Computed values

formula; space group; case; measured; functional; computed E_gap [eV]
tin(II) sulfide (SnS); -; nanosheet; -; HSE06@PBE; 2.24
β-silicon nitride; P63/m; started as P63/m; Si3N4 (amorphous): band gap = 5.0 eV (298 K); HSE06@PBE; 5.72
rutile hafnia; -; -; HfO2 (phase not stated): band gap = 5.8 eV (approximate); PBEsol; 3.89
GaLuO3; R32; -; -; PBE; 2.75
rhenium (Re); P63/mmc; +3% uniaxial strain along [0001]; unstrained Re (phase not stated): band gap = 0 eV (a metal, no gap); PBEsol; 0.00
magnesium peroxide (MgO2); R-3m; -; MgO2 (Pa-3): optical gap = 4.41 eV (nanostructure, UV-Vis absorption); PBEsol; 2.28
AuCuSn2; R-3; -1% biaxial strain in the (0001) plane; -; PBE+D3(BJ); 0.00
scandium niobate (ScNbO4); P-4m2; on the lattice of YNbO4; unstrained ScNbO4 (monoclinic wolframite-type, P2/c): band gap = 4.8 eV (powder, UV-vis diffuse reflectance); rSCAN; 2.27